First-principles data

Pb₅SeTe₄ [R3̄m], -4.5% strain applied along the [112̄0] axis by LAK => mean electron mass 0.15 m_e
M'-type DyTaO₄, -2% strain applied along the [010] axis by SCAN (remark: not the ground state) => largest spin moment on one atom 4.910 μB
rock-salt ZrN [Fm3̄m], under 4 GPa pressure by TPSS => volume 11.9 Å³/atom; vs measured: ZrN (Fm-3m) at ambient pressure: volume 11.99 Å³/atom (diffraction)
In₅Ga₃Te₈ [C2], (100) biaxial strain, ε = -0.8% by PET-OMAD-S (machine-learned potential) => energy relative to the unstrained cell 0.657 meV/atom, mean in-plane stress, positive in tension -0.468 GPa
TaWMo₂As₄ [P6̄m2] by r²SCAN => density of states within about 0.2 eV of the Fermi level 0.990 states/eV per atom
AgAlZr₂O₆ [P4/mmm] by PBE => energy of formation -2.02 eV/atom
Pt₂SiGe [Pmc2₁] by PBEsol => energy of formation -0.61 eV/atom
α-AlAsO₄, [0001] axis strained by +1.6%, remaining dimensions unchanged by PBE => mean distance to the nearest neighbour 1.726 Å, shortest distance from As to its first shell of neighbours 1.715 Å, longest distance from As to its first shell of neighbours 1.719 Å
WTe₂, atomically thin sheet by rSCAN => electron affinity 3.79 eV
cubic InN by HSE06 => calculated smallest direct gap 0.543 eV; vs measured: band gap 0.61 eV (zincblende, direct)
Fe₄Pd₇Cu₁₇ [P4/mmm] by PBE => energy of formation -0.06 eV/atom
La₂YAl₃O₉ [P4/mmm], (001) biaxial strain, ε = -0.75% by PBEsol => calculated band gap 3.01 eV